{"formula": "rhombohedral C3 Ge4 Si7", "sg": "R3m", "xc": "PET-MAD-S 1.6 (machine-learned potential)", "volume [Å³/atom]": 16.1}
{"formula": "hexagonal B3 N8 V3", "sg": "P6̄", "case": "-4.5% axial strain in the [11̄00] direction", "xc": "PET-MAD-S 1.6 (machine-learned potential)", "energy difference ΔE with respect to the unstrained lattice [meV per atom]": 14.09, "uniaxial stress (+ tensile, − compressive) [GPa]": -9.765}
{"formula": "hexagonal N3 Nb1 Ta2", "sg": "P6̄", "xc": "DFT-LDA", "cell parameter a [Å]": 5.156, "c-axis length [Å]": 2.876, "density [g/cc]": 12.46, "mean nearest-neighbour (NN) spacing [Å]": 2.062}
{"formula": "rhombohedral Hf1 N5 Ti4", "sg": "R3̄m", "case": "(0001) in-plane biaxial strain of -1%", "xc": "GGA-PBE", "density of states within about 0.2 eV of the Fermi energy [states/eV per atom]": 0.417}
{"formula": "trigonal Hg2 S7 Se1 Zn6", "sg": "P3m1", "xc": "mBJ", "CBM effective mass [m_0]": 0.26}
{"formula": "Fe3P2O10", "sg": "C2/m", "xc": "GGA-PBE", "density of states within about 0.4 eV of the Fermi energy [states/eV per atom]": 0.324, "spin polarization ratio near the Fermi energy [%]": -30.16, "largest on-site spin moment [μ_B]": 3.861}
{"formula": "monoclinic Ge1 N8 Si5", "sg": "Pm", "case": "(001) in-plane biaxial strain of +1.5%", "xc": "MACE-MPA-0+D3(BJ) (machine-learned potential)", "volume [Å³/atom]": 10.9}
{"formula": "O4 Pb1 Sn3", "case": "two-dimensional structure, uniaxial strain of -0.8% in the sheet plane, transverse to the shortest primitive vector", "xc": "PET-MAD-S 1.6 (machine-learned potential)", "energy difference ΔE with respect to the unstrained lattice [meV per atom]": 0.660, "uniaxial stress (tension positive) [N/m]": -0.701}
{"formula": "orthorhombic Fe1 Mn1 Ni2", "sg": "Pmmm", "xc": "PET-OMat-S (machine-learned potential)", "remark": "doubtful: it relaxed to a cell whose proportions differ from the given one's by over 8%", "volume [Å³/atom]": 11.7}
{"formula": "orthorhombic Ge1 Hf2 O8 Si1", "sg": "Cmm2", "case": "shear strain of +3.6% between the [001] and [100] directions", "xc": "GGA-PBE", "directional harmonic mean hole mass ⟨1/m_h*⟩⁻¹ [m_0]": 2.121}
{"formula": "alpha-quartz BeF2", "sg": "P3121", "xc": "GGA-PBE", "average ε_∞": 1.804, "directionally averaged long-wavelength refractive index": 1.343, "extraordinary minus ordinary refractive index": 0.003, "experiment": "BeF2 (amorphous): refractive index 1.275 (at 589 nm)"}
{"formula": "RuNi2Al", "sg": "Fm-3m", "case": "on the lattice of MnNi2Al", "xc": "GGA-PBEsol", "net magnetic moment μ [μB/atom]": 0.26}
{"formula": "cubic C4 Ta3 Ti1", "sg": "Pm3̄m", "xc": "rSCAN", "density of states within about 0.2 eV of the Fermi energy [states/eV per atom]": 0.287}
{"formula": "cubic Be4 S1 Se3", "sg": "P4̄3m", "xc": "DFT-LDA", "volume [Å³/atom]": 15.6}
{"formula": "tetragonal O6 Ru1 Sr2 Ti1", "sg": "P4/mbm", "xc": "WC", "remark": "doubtful: it includes the strain energy of another functional's geometry", "energy difference ΔE with respect to the I4/m ordered configuration [meV per atom]": -2.804}
{"formula": "orthorhombic Hf1 Nb1 Si4 Ti2", "sg": "Pmmm", "case": "(100) in-plane biaxial strain of +1.6%", "xc": "GGA-PBE", "density of states within about 0.2 eV of the Fermi energy [states/eV per atom]": 0.580, "energy difference ΔE with respect to the unstrained lattice [meV per atom]": 5.061, "average in-plane stress (σ_xx + σ_yy)/2 (tensile > 0) [GPa]": 3.002}
{"formula": "trigonal Ga1 Ge2 S5 Sb1", "sg": "P3m1", "xc": "rev-vdW-DF2", "volume [Å³/atom]": 20.7}
{"formula": "rhombohedral Al7 As3 P4", "sg": "R3m", "xc": "PET-OMat-S (machine-learned potential)", "C44 [GPa]": 38.03, "ν (Hill average)": 0.258, "hardness (Vickers, empirical estimate) [GPa]": 6.534, "longitudinal sound velocity v_l (polycrystalline) [km/s]": 6.759, "shear sound speed (polycrystalline) [km/s]": 3.861, "θ_D from elastic constants [K]": 456.1}
{"formula": "monoclinic Al4 As2 P1 Sb1", "sg": "Pm", "xc": "PET-MAD-S 1.6 (machine-learned potential)", "heat of formation [eV atom⁻¹]": -0.52}
{"formula": "SrZrC2I2", "sg": "Cm", "case": "+2.4% biaxial strain in the (001) plane", "xc": "PBE+D3(BJ)", "cell parameter a [Å]": 7.415, "lattice parameter b [Å]": 3.950, "c-axis length [Å]": 10.28, "density [g/cc]": 5.044, "mean nearest-neighbour (NN) spacing [Å]": 2.285, "shortest Zr–X distance (X in the first shell) [Å]": 2.201}
{"formula": "rhombohedral Bi1 Sb1 V3", "sg": "R3̄m", "xc": "PET-OMat-S (machine-learned potential)", "volume [Å³/atom]": 18.4}
{"formula": "cubic Ni1 Si1 V1", "sg": "F4̄3m", "xc": "GGA-PBE", "heat of formation [eV atom⁻¹]": -0.33}
{"formula": "3R-MoS2", "sg": "R3m", "case": "+1.5% biaxial strain in the (0001) plane", "xc": "DFT-LDA", "computed smallest valence-to-conduction band gap at the same k-point [eV]": 1.649}
{"formula": "Mn2GaAlGe2", "sg": "P4mm", "xc": "LDA (VWN)", "electronic DOS g(E_F) [states/eV per atom]": 0.803, "spin polarization ratio near the Fermi energy [%]": -74.18, "largest on-site spin moment [μ_B]": 1.662}
{"formula": "Ga-III", "sg": "I4/mmm", "xc": "DFT-LDA", "density of states within about 0.2 eV of the Fermi energy [states/eV per atom]": 0.373, "average Fermi velocity [10⁵ m/s]": 16.45, "C11 [GPa]": 75.70, "C12 [GPa]": 55.64, "C13 [GPa]": 69.73, "C33 [GPa]": 61.90}
{"formula": "rhombohedral C2 Ge2 Hf1 Si3", "sg": "R3m", "xc": "PET-OMat-S (machine-learned potential)", "C44 [GPa]": 13.66}
{"formula": "HfMoV2O8", "sg": "P2", "xc": "RPBE", "heat of formation [eV atom⁻¹]": -2.33}
{"formula": "InGaAs2", "sg": "P3m1", "case": "-1.5% biaxial strain in the (0001) plane", "xc": "revTPSS", "energy difference ΔE with respect to the unstrained lattice [meV per atom]": 4.903, "average in-plane stress (σ_xx + σ_yy)/2 (tensile > 0) [GPa]": -1.970}
{"formula": "trigonal CdS (cadmium monosulfide)", "sg": "P3m1", "case": "(0001) in-plane biaxial strain of +1.5%", "xc": "r2SCAN meta-GGA", "volume [Å³/atom]": 25.9, "experiment": "unstrained CdS (F-43m): volume 24.81 Å³/atom (diffraction)"}
{"formula": "orthorhombic Ge1 Si1", "sg": "Imm2", "xc": "GGA-PBEsol", "volume [Å³/atom]": 21.3}
{"formula": "tetragonal ScNbO₄ (scandium orthoniobate)", "sg": "P4̄m2", "xc": "r2SCAN meta-GGA", "directional harmonic mean hole mass ⟨1/m_h*⟩⁻¹ [m_0]": 1.299}
{"formula": "cubic Br1 Cl1 Tl2", "sg": "Fd3̄m", "xc": "GGA-PBEsol", "volume [Å³/atom]": 33.2}